Simulation summary

| Compound | Symmetry | Case | Theory | Remark | Result | experiment |
|---|---|---|---|---|---|---|
| Er-Pd-Sn compound ErPd₂Sn | - | (110) slab, ≈9 Å thick, Er → Y substitution at the outermost Er sites | GGA-PBEsol | doubtful | net magnetic moment 0.33 μB per atom | - |
| Mg₅Si₃ (magnesium silicide) | Fmmm, No. 69 | - | HISS | - | density of states within about 0.4 eV of the Fermi level 0.216 states/eV per atom | - |
| InGaAl2P2Sb2 | Cm | (010) surface, 8.3 Å film | HSE06@PBE | - | theoretical band gap 1.48 eV | - |
| D022 VPt₃ | - | - | LDA (VWN) | - | net magnetic moment 0.00 μB per atom | saturation moment per atom 0.025 μB (4.2 K, high-field magnetization to 150 kOe) |
| CaMg2Cu4 | I4/mmm | (100) surface, 9.9 Å film | r²SCAN | - | surface energy 1.26 J/m² | - |
| Y3RhPd2InSn2 | Amm2 | (110) surface, 3.6 Å film | r2SCAN+SOC | doubtful | density of states within about 0.2 eV of the Fermi level 0.705 states/eV per atom | - |
| Ca-Y compound Ca₃Y | P4/nmm, No. 129 | (101) surface, 11.1 Å thick film | r2SCAN+SOC | - | density of states within about 0.2 eV of the Fermi level 1.344 states/eV per atom | - |
| Sr-Ag-Zn compound SrAg₆Zn₆ | C2/m, No. 12 | - | HISS | - | density of states within about 0.4 eV of the Fermi level 0.271 states/eV per atom | - |
| Pt-Ag compound PtAg | P4/nmm, No. 129 | (110) surface, 7.9 Å thick film | HSE | doubtful | density of states within about 0.2 eV of the Fermi level 0.313 states/eV per atom | - |
| BaSr₂Ag₃O₆ (barium strontium silver oxide) | C2/m, No. 12 | - | LDA | doubtful: it includes the strain energy of another functional's geometry | formation energy -1.80 eV per atom | - |
| MgGeSn₂O₆ | R3, No. 146 | In dopant on a Sn site (site 1 of 2), sublattice concentration 1/8 | r²SCAN | - | substitution energy 0.32 eV | - |
| Ga4AlAsSb4 | Cm | neutral Ga vacancy (site 4 of 4), 30-atom cell, from the pure elements | LAK | doubtful: it includes the strain energy of another functional's geometry | formation energy 2.44 eV | - |